{"compound": "MgLuNO", "space_group": "P4/mmm", "system": "+2% biaxial strain parallel to (110)", "method": "rev-vdW-DF2", "strain-induced change in total energy [meV atom⁻¹]": 10.65, "mean in-plane stress (negative in compression) [GPa]": 6.724}
{"compound": "Al2Ga4N3P3", "space_group": "P3m1", "method": "PET-OMAD-S (machine-learned potential)", "lowest Γ-point phonon frequency excluding acoustic modes (imaginary reported as negative) [cm-1]": 50.41}
{"compound": "ordered InP0.8As0.2", "space_group": "I-4m2", "method": "PBEsol", "hole effective mass m_h* harmonically averaged over directions [m_e]": 0.076, "Hill-averaged shear modulus G_H [GPa]": 31.05, "VRH-averaged elastic modulus E [GPa]": 80.22, "elastic constant C11 [GPa]": 112.7, "elastic constant C12 [GPa]": 29.22}
{"compound": "B5P2AsBi2", "space_group": "C2", "system": "pressure: 10 GPa", "method": "HSE06", "calculated direct band gap [eV]": 2.112}
{"compound": "HgBa2", "space_group": "I4/mmm", "method": "HISS", "average volume per atom [Å^3/atom]": 46.7, "experimental value": "volume = 44.66 Å³/atom (diffraction)"}
{"compound": "InGa2Te2Se", "space_group": "Cm", "system": "-3% biaxial strain in the (001) plane", "method": "HSE06+D3(BJ)", "calculated direct band gap [eV]": 1.938}
{"compound": "Mg2SrSi2O7", "space_group": "Imm2", "method": "PBEsol", "lowest Γ-point phonon frequency excluding acoustic modes (imaginary reported as negative) [cm-1]": 132.7, "ε_∞ (isotropic average)": 3.226, "n_∞ (orientational average)": 1.796}
{"compound": "Mg3BN3", "space_group": "P63/mmc", "system": "+3% uniaxial strain along [1-100]", "method": "PBEsol", "remark": "doubtful", "static dielectric constant ε_0": 9.5}
{"compound": "indium disilicate", "space_group": "C2/m", "system": "uniaxial strain ∥ [010]: -2.4%", "method": "PBEsol", "calculated band gap [eV]": 2.97}
{"compound": "ScInN2", "space_group": "P-4m2", "method": "WC", "average volume per atom [Å^3/atom]": 14.8}
{"compound": "ordered PtGeTe0.5S0.5", "space_group": "P2_1", "system": "pressure: 5 GPa", "method": "r²SCAN", "lowest Γ-point phonon frequency excluding acoustic modes (imaginary reported as negative) [cm-1]": 95.14}
{"compound": "BeCsCl3", "space_group": "C2/m", "method": "PBEsol", "ε_∞ (isotropic average)": 2.669, "n_∞ (orientational average)": 1.634}
{"compound": "CoPtO2", "space_group": "R-3m", "system": "shear strain of +0.75% between the [0001] and [11-20] directions", "method": "CHGNet 0.3.0 (machine-learned potential)", "strain-induced change in total energy [meV atom⁻¹]": 0.067, "shear stress component [GPa]": 0.268}
{"compound": "Au2Ag2Nb", "space_group": "Cm", "method": "PBEsol", "longitudinal acoustic velocity (polycrystalline average) [km s⁻¹]": 3.958, "polycrystalline shear wave velocity [km s⁻¹]": 1.698, "Θ_D (elastic) [K]": 222.8}
{"compound": "PbTa2", "space_group": "I4/mmm", "system": "-3.6% biaxial strain parallel to (110)", "method": "MACE-MPA-0 (machine-learned potential)", "strain-induced change in total energy [meV atom⁻¹]": 64.40, "mean in-plane stress (negative in compression) [GPa]": -16.63}
{"compound": "vanadium monoselenide", "space_group": "P6_3/mmc", "system": "-0.8% biaxial strain parallel to (0001)", "method": "PBEsol", "remark": "not the ground state", "mean density of states in a window of roughly ±0.2 eV centred on E_F [states/eV per atom]": 1.036, "average Fermi velocity [10⁵ m/s]": 2.254, "DOS spin polarization near E_F [%]": 42.52, "max. atomic spin moment m_s [μB]": 1.774, "strain-induced change in total energy [meV atom⁻¹]": 0.600, "mean in-plane stress (negative in compression) [GPa]": -0.555}
{"compound": "CdRu2Hf", "space_group": "P4/mmm", "method": "PBEsol", "ω_p (basal plane) [eV]": 4.548, "c-axis Drude plasma frequency [eV]": 5.058, "orientation-averaged ρλ product [10⁻¹⁶ Ω m²]": 9.160, "ρ_0λ within the basal plane [10⁻¹⁶ Ω m²]": 9.299, "ρ_0 × λ (∥ c) [10⁻¹⁶ Ω m²]": 8.894, "ν (Hill average)": 0.322}
{"compound": "ordered MgVI1.5Br2.5", "space_group": "Cm", "method": "r2SCAN+D3(BJ)", "remark": "not the ground state", "mass per unit volume [g cm⁻³]": 4.430, "average nearest-neighbour interatomic distance [Å]": 2.701, "lattice constant a [Å]": 13.16, "cell parameter along the b axis [Å]": 7.858, "lattice constant c [Å]": 9.158, "∠(a, c) of the conventional cell [degrees]": 132.5}
{"compound": "ordered PbSnTeS0.5Se0.5", "space_group": "Cm", "method": "PET-OMAD-S (machine-learned potential)", "formation energy per atom [eV atom⁻¹]": -0.39}
{"compound": "ordered Ge0.6875Sn0.3125", "space_group": "P3m1", "method": "r²SCAN", "calculated band gap [eV]": 0.00}
{"compound": "AgHS", "space_group": "Aem2", "method": "LDA", "remark": "doubtful: it relaxed to a cell whose proportions differ from the given one's by over 8%", "average volume per atom [Å^3/atom]": 16.7}
{"compound": "Zn2NiCuSr", "space_group": "Cmcm", "method": "MACE-MPA-0 (machine-learned potential)", "lowest Γ-point phonon frequency excluding acoustic modes (imaginary reported as negative) [cm-1]": 42.96}
{"compound": "AlAuHf", "space_group": "F-43m", "method": "WC", "calculated direct band gap [eV]": 0.665}
{"compound": "nickel monoaluminide", "space_group": "Pmmn", "method": "PET-MAD-S 1.6 (machine-learned potential)", "lowest Γ-point phonon frequency excluding acoustic modes (imaginary reported as negative) [cm-1]": 124.9}